Computed values

r²SCAN run on delta-Ni2Al3, at 2 GPa finished: D(E) averaged from about 0.2 eV below to about 0.2 eV above EF = 0.233 states/eV per atom, polarization-averaged intraband plasma energy = 5.411 eV, ωp (basal plane) = 5.821 eV, free-carrier plasma energy in the c direction = 4.477 eV, bulk resistivity × MFP, directional mean = 14.19 10⁻¹⁶ Ω m², ρ0λ within the basal plane = 12.21 10⁻¹⁶ Ω m²
GGA-PBEsol run on W2TaTi in No. 99 finished: a = 3.159 Å, unit cell dimension c = 6.472 Å, D_calc = 15.33 g/cm3, mean nearest-neighbor separation = 2.732 Å
GGA-PBEsol run on CaC2 in I4/mmm finished: a = 3.818 Å, unit cell dimension c = 6.335 Å, D_calc = 2.305 g/cm3, mean nearest-neighbor separation = 1.687 Å; vs measured: a = 3.886, c = 6.401 Å (powder, diffraction), density 2.22 g/cm³ (specific gravity)
HSE run on halite (NaCl), at 8 GPa finished: calculated lowest direct bandgap = 7.538 eV; vs measured: NaCl (Fm-3m) at ambient pressure: band gap 8.5 eV